Benchmark for rutile SnO2

Bulk modulus. Calculations give 171.3 GPa with PBE, 190.6 GPa with PBEsol, 179.5 GPa with AM05, 207 GPa with r²SCAN+U, 134 GPa with BLYP, 166 GPa with BEEF-vdW, 212 GPa with PBE0, 197 GPa with r²SCAN, Reuss's bound at 300 K, 178.1 GPa with WC, 222 GPa with HSE06+D3, 207.2 GPa with LDA, 207.4 GPa with r2SCAN, 180 GPa with PBEsol, Reuss's bound at 300 K, on the crystal relaxed again in that and 193 GPa with B3LYP. Experiment gives 218 GPa (cassiterite, isothermal).

Longitudinal speed of sound. Calculations give 7.027 km/s with r²SCAN+D3(BJ)-ATM, 6.64 km/s with rev-vdW-DF2, 7.046 km/s with HSE06, 7.277 km/s with rigid-ion Morse (force field), 7.01 km/s with r2SCAN, 6.546 km/s with PBE, 6.397 km/s with SevenNet-0 (machine-learned potential), 6.718 km/s with LDA, 6.66 km/s with optB86b-vdW, 6.711 km/s with PBEsol, 6.691 km/s with SG4, 6.66 km/s with vdW-DF3-opt2, 6.397 km/s with RPBE and 7.03 km/s with r²SCAN+D3. In the lab it is 7.02 km/s (rutile) and 7.14 km/s (rutile, polycrystal).

C12. Calculations give 180 GPa with r²SCAN+D3, 153.7 GPa with AM05, 188 GPa with rigid-ion Morse (force field), 127 GPa with revPBE, 159 GPa with optB86b-vdW, 180.1 GPa with LDA, 180 GPa with r²SCAN+D4, 173.3 GPa with HSE06, 176 GPa with PBE0, 174.9 GPa with r2SCAN, 126 GPa with vdW-DF2, 139.3 GPa with MACE-MPA-0 (machine-learned potential), 184 GPa with r²SCANh and 154 GPa with PBE+D3. In the lab it is 177 GPa (single crystal, ultrasonic pulse superposition) and 177.2 GPa (single crystal).